{"formula": "BaCuIn", "sg": "P-6m2", "xc": "HSE06", "elastic modulus C13 [GPa]": 22.55, "elastic modulus C33 [GPa]": 37.81, "elastic modulus C44 [GPa]": 16.59, "VRH Poisson's ratio": 0.342, "aggregate compressional wave velocity VP [km s⁻¹]": 2.891, "polycrystalline shear wave velocity [km s⁻¹]": 1.415}
{"formula": "Cd5STe4", "sg": "R3m", "xc": "r2SCAN", "remark": "without LO-TO splitting", "ω_max(Γ) [cm⁻¹]": 267}
{"formula": "Zr6Al2P", "sg": "P-62m", "xc": "r2SCAN", "lattice constant a [Å]": 7.588, "unit-cell edge length c [Å]": 3.694, "crystallographic density Dx [g/cc]": 5.700, "mean nearest-neighbour distance [Å]": 2.818}
{"formula": "ScInN2", "sg": "I41/amd", "xc": "r2SCAN", "lattice constant a [Å]": 4.604, "unit-cell edge length c [Å]": 9.136, "crystallographic density Dx [g/cc]": 6.440, "mean nearest-neighbour distance [Å]": 2.249}
{"formula": "Bi6WO12", "sg": "R-3", "case": "+3% shear strain between [1-100] and [11-20]", "xc": "HSE06", "computed min. direct gap [eV]": 3.647}
{"formula": "Zr2Ni2Ga", "sg": "Cmmm", "xc": "PBEsol", "atomic volume [Å^3/atom]": 15.9}
{"formula": "Sr2GaTaO6", "sg": "C2/m", "xc": "PBEsol", "atomic volume [Å^3/atom]": 12.2, "experiment": "Sr2GaTaO6 (I4/m): volume 12.27 Å³/atom (298 K, diffraction)"}
{"formula": "GeSi2", "sg": "P-3m1", "case": "+3% biaxial strain in the (0001) plane", "xc": "GFN1-xTB (tight binding)", "atomic volume [Å^3/atom]": 23.8}